First-principles data

Measurements on unstrained Bi4Te3 (R-3m) find a volume of 34.22 Å³/atom (diffraction). According to GFN1-xTB (tight binding), pilsenite (Bi4Te3) (biaxially strained by +1.5% in the (0001) plane) has a volume of 31.7 Å³/atom.

According to optB88-vdW, monoclinic BiSbSe3 (P21/m) has a bulk modulus of 32 GPa.

At the MACE-MPA-0 (machine-learned potential) level, Ca6GaN5 (P63/mcm) shows a volume of 17.5 Å³/atom.

Experiment gives unstrained LaAlO3 (perovskite) a band gap of 5.6 eV (d-state bandgap). According to HSE06@PBE, cubic lanthanum aluminum oxide (biaxially strained by +3% in the (110) plane) has a calculated band gap of 4.77 eV.

According to HSE06@PBE, Al2PAs (R3m) (+2.4% biaxial strain in the (0001) plane) has a calculated band gap of 2.03 eV.

Experiment gives unstrained FeB (Pnma) a band gap of 0 eV (a metal, no gap). At the PBEsol level, beta-iron monoboride (biaxially strained by -0.8% in the (001) plane) shows a calculated band gap of 0.00 eV.

According to PBE, rhombohedral Al2BiRuS6 (R3) (at 5 gigapascals) has a density of states within about 0.2 eV of the Fermi level of 0.461 states/eV per atom.

At the r2SCAN level, RbAuSe (Cmcm) (+0.8% biaxial strain in the (100) plane) shows a hole mass (harmonic mean over directions) of 0.812 m_e.

According to PBEsol, CaBAs (C2/m) (-3.6% biaxial strain in the (001) plane) has a volume of 19.9 Å³/atom.

According to HSE06, Zn4SSe3 (Cm) has a calculated smallest direct gap of 2.857 eV.

According to MACE-MPA-0 (machine-learned potential), orthorhombic Hf2KO6Sc (Amm2) (at 15 gigapascals) has a volume of 12.8 Å³/atom.

According to r2SCAN, rhombohedral GeSb2Se4 (R-3m) (biaxially strained by -0.75% in the (0001) plane) (remark: doubtful) has a density of states within about 0.2 eV of the Fermi level of 0.348 states/eV per atom.

At the r2SCAN level, orthorhombic CdS2Te2Zn3 (Cmm2) (biaxially strained by +1% in the (010) plane) shows a lattice constant a of 8.363 Å, a lattice constant b of 8.313 Å, a lattice constant c of 5.890 Å, a density of 5.092 g/cm³, a mean distance to the nearest neighbour of 2.478 Å and a shortest distance from Cd to its first shell of neighbours of 2.576 Å.

According to RPBE, Sc5GaN6 (P2/m) (on the lattice of Sc5InN6) has a calculated band gap of 0.46 eV.

At the SevenNet-l3i5 (machine-learned potential) level, monoclinic La2LuO6Y (Pm) shows a lowest optical phonon at the zone centre (negative if imaginary) of 71.84 cm⁻¹.

According to LDA, orthorhombic AgLiS2 (Pnnm) (remark: doubtful: the gap is so narrow that the bands may be inverted) has a mean electron effective mass of 0.45 m_e.

According to PBE, TiSnPt2S8 (C2/m) has a mean electron effective mass of 0.41 m_e.

According to MACE-MPA-0 (machine-learned potential), tetragonal GeSi2 (I-4m2) (biaxially strained by -1% in the (001) plane) (remark: without LO-TO splitting) has a highest zone-center phonon frequency of 399 cm-1.

According to optB88-vdW, hexagonal As2CCa3Ti (P-6m2) (at 2 gigapascals) (remark: not the ground state) has a net magnetic moment of 0.17 μB/atom.

In experiments on Zr3N4 (cubic Th3P4 type, I-43d), the band gap is 1.6 eV (direct; spectroscopy combined with theory, soft X-ray spectroscopy). According to HSE06@PBE, Zr3N4 (Fd-3m) has a calculated smallest direct gap of 1.948 eV.

According to PET-OMAD-S (machine-learned potential), CuAu-type As2GaIn has a volume of 25.4 Å³/atom.

At the rev-vdW-DF2 level, a free-standing 2D crystal of MoS2Se2W (remark: without LO-TO splitting) shows a highest zone-center phonon frequency of 400 cm-1.

At the PET-OMat-S (machine-learned potential) level, Zn2STe (P-4m2) shows a lowest optical phonon at the zone centre (negative if imaginary) of 62.82 cm⁻¹.

According to LDA, orthorhombic GaRhZr2 (Pmmm) has a density of states within about 0.2 eV of the Fermi level of 0.894 states/eV per atom and a mean Fermi velocity of 3.620 10⁵ m/s.

At the PBE+D3(BJ) level, GaB3N2P2 (P3m1) shows a density of states within about 0.2 eV of the Fermi level of 0.180 states/eV per atom.

According to PBE, FeCoMnNi (P4mm) (on the lattice of FeCoPtNi) has a mean distance to the nearest neighbour of 2.511 Å and a mean distance from the Mn site to its 14 nearest neighbours of 2.718 Å.

At the AM05 level, Hf2Ag (I4/mmm) (+1.5% biaxial strain in the (001) plane) shows a lowest optical phonon at the zone centre (negative if imaginary) of 114.4 cm⁻¹.

According to PBEsol, monoclinic NiPtSi2 (Pm) has a density of states within about 0.4 eV of the Fermi level of 0.234 states/eV per atom.

According to r2SCAN+D3(BJ), trigonal Ga2In2SSe3 (P3m1) (at 1 gigapascals) has a volume of 25.3 Å³/atom.

According to r2SCAN, orthorhombic MoS9W2 (Cmmm) (at 3 gigapascals) has a volume of 26.6 Å³/atom.

At the WC level, Sc4AlN5 (Immm) (remark: doubtful: the gap is so narrow that the bands may be crossed or inverted) shows a calculated smallest direct gap of 0.725 eV.

In experiments on unstrained SiO2 (P1), the volume is 14.74 Å³/atom (diffraction). At the non-SCC DFTB (tight binding) level, SiO2 (P1) (-2% biaxial strain in the (001) plane) shows a volume of 15.7 Å³/atom.